First-principles data

Within HSE12s, Zn replacing Al (Zn_Al) in BaSrPdAl [#160] (substitution level 1/7) is found to have a density of states within about 0.4 eV of the Fermi level of 0.764 states/eV per atom.
A neutral Ta vacancy in TaCo2Al5 [I4/mmm] (40-atom cell) was studied in r2SCAN+rVV10, where its density of states within about 0.4 eV of the Fermi level equals 0.297 states/eV per atom.
Cu5SbAs2Se8 [#1] (two dopants in close proximity) was studied in DFT-LDA, where its density of states within about 0.4 eV of the Fermi level equals 0.427 states/eV per atom.
O replacing S (O_S) in WC-type hafnium monosulfide (substitution level 1/18) was studied in r2SCAN+rVV10, where its density of states within about 0.4 eV of the Fermi level equals 0.087 states/eV per atom.
Within optPBE-vdW, Au replacing Pd (Au_Pd) (site 3 of 3) in Ti4Pd5Zn [#123] (substitution level 1/20) is found to have a density of states within about 0.4 eV of the Fermi level of 1.036 states/eV per atom.
Within r2SCAN+SOC, neutral antisite Ag on the Cu sublattice (Ag_Cu) in Sc4Pt2AgCu [#166] (calculated in a cell of 32 atoms) is found to have a density of states within about 0.4 eV of the Fermi level of 0.610 states/eV per atom.
Within GGA-PBEsol, Be substituting for Sn in Ti5Sn3 [P63/mcm] (1 in 12) is found to have a density of states within about 0.4 eV of the Fermi level of 0.889 states/eV per atom.
Ti2Rh [I4/mmm] was studied in r²SCAN, where its density of states within about 0.4 eV of the Fermi level equals 0.559 states/eV per atom.
As replacing Se (As_Se) (site 2 of 4) in TaWSe2Te2 [#156] (substitution level 1/12) was studied in HSE, where its density of states within about 0.4 eV of the Fermi level equals 0.322 states/eV per atom.
Experimentally, CoNi (alloy, Fm-3m) has an ordered moment of 1.8 μB (for Co, neutron diffuse scattering). CoNi [#166] was studied in DFT-LDA, where its density of states within about 0.4 eV of the Fermi level equals 1.318 states/eV per atom, its spin polarisation near the Fermi level equals -53.46 % and its largest spin moment on one atom equals 1.560 μB.
In experiments on CuFeSb (P4/nmm), the ordered moment is 1.5 μB (for Fe, neutron powder diffraction). CuFeSb [#160] was studied in GGA-PBEsol, where its density of states within about 0.4 eV of the Fermi level equals 0.638 states/eV per atom, its spin polarisation near the Fermi level equals -15.46 % and its largest spin moment on one atom equals 2.577 μB.
Sc replacing Ti (Sc_Ti) in Mg2TiGa [#123] (substitution level 1/8) was studied in HSE, where its density of states within about 0.4 eV of the Fermi level equals 0.418 states/eV per atom.
Hf replacing Zr (Hf_Zr) (next to 4 Al, 4 Pd and 4 Zr) in Zr3Pd2Al [#123] (substitution level 1/12) was studied in HSE, where its density of states within about 0.4 eV of the Fermi level equals 0.722 states/eV per atom.
Within DFT-LDA, the neutral H interstitial (H_i) in Y3AgIn5 [#157] (calculated in a cell of 27 atoms) is found to have a density of states within about 0.4 eV of the Fermi level of 0.442 states/eV per atom.
A neutral N vacancy (Vac_N) (site 2 of 4) in Ti3V2CN4 [#107] (calculated in a cell of 50 atoms) was studied in GGA-PBEsol, where its density of states within about 0.4 eV of the Fermi level equals 0.497 states/eV per atom.
Ge substituting for As in LaPtAs [P63/mmc] (1 in 12) was studied in vdW-DF-cx, where its density of states within about 0.4 eV of the Fermi level equals 0.315 states/eV per atom.
Within r2SCAN+SOC, rock salt scandium monoselenide [#225] is found to have a density of states within about 0.4 eV of the Fermi level of 0.632 states/eV per atom.
A neutral Ta vacancy (V_Ta) in Ta2Nb5 [#12] (calculated in a cell of 28 atoms) was studied in GGA-PBEsol, where its density of states within about 0.4 eV of the Fermi level equals 1.322 states/eV per atom.
Co3Cu4 [R-3m] was studied in WC, where its density of states within about 0.4 eV of the Fermi level equals 0.903 states/eV per atom, its spin polarisation near the Fermi level equals -60.86 % and its largest spin moment on one atom equals 1.590 μB.
Pb replacing Ga (Pb_Ga) (12-fold site) in Sc3PdGa5 [#189] (10% Pb-doped) was studied in r2SCAN+SOC, where its density of states within about 0.4 eV of the Fermi level equals 0.332 states/eV per atom.
W replacing Nb (W_Nb) in Hf3NbMo2N6 [#146] (substitution level 1/4) was studied in v2-sregTM, where its density of states within about 0.4 eV of the Fermi level equals 0.265 states/eV per atom.
Within HSE, a neutral Al vacancy (V_Al) (next to 3 Ag and 9 Al) in Ag3Al5 [#10] (calculated in a cell of 32 atoms) is found to have a density of states within about 0.4 eV of the Fermi level of 0.280 states/eV per atom.
A neutral Fe-on-Au antisite in Hf5Fe2Au [I4/mcm] (32-atom cell) was studied in r2SCAN+rVV10, where its density of states within about 0.4 eV of the Fermi level equals 0.881 states/eV per atom.
Within r2SCAN+rVV10, Pd replacing Pt (Pd_Pt) (site 3 of 4) in WPt9In2 [#123] (substitution level 1/18) is found to have a density of states within about 0.4 eV of the Fermi level of 0.481 states/eV per atom.
Within r2SCAN+SOC, TaSn3SSe7 [#156] is found to have a density of states within about 0.4 eV of the Fermi level of 0.197 states/eV per atom.
Within optB88-vdW, a neutral Ir vacancy (V_Ir) in SrMg8Ir4 [#139] (calculated in a cell of 52 atoms) (remark: doubtful: the cell's symmetry or starting geometry may have kept it from a lower structure) is found to have a density of states within about 0.4 eV of the Fermi level of 0.648 states/eV per atom.
Within r²SCAN, S replacing Se (S_Se) in Cu5Se2O [#11] (substitution level 1/8) is found to have a density of states within about 0.4 eV of the Fermi level of 0.362 states/eV per atom.
Within SOGGA, a neutral Zr vacancy (V_Zr) (6-fold site) in Hf2Zr3N4 [#164] (calculated in a cell of 36 atoms) is found to have a density of states within about 0.4 eV of the Fermi level of 0.380 states/eV per atom.
Al replacing Ru (Al_Ru) in CsCl-type TiRu (substitution level 1/16) was studied in vdW-DF3-opt1, where its density of states within about 0.4 eV of the Fermi level equals 0.381 states/eV per atom.
Ge5Se6 [#12] was studied in r²SCAN, where its density of states within about 0.4 eV of the Fermi level equals 0.378 states/eV per atom.
Mg replacing Zn (Mg_Zn) (site 3 of 3) in Sr5Zn6 [#12] (substitution level 1/18) was studied in r2SCAN+D3(BJ)-ATM, where its density of states within about 0.4 eV of the Fermi level equals 0.785 states/eV per atom.
Within GGA-PBEsol, a neutral Zr-on-Sb antisite (next to 3 Ti and 3 Zr) in ZrTi3Sb2P2 [P3m1] (32-atom cell) is found to have a density of states within about 0.4 eV of the Fermi level of 0.567 states/eV per atom.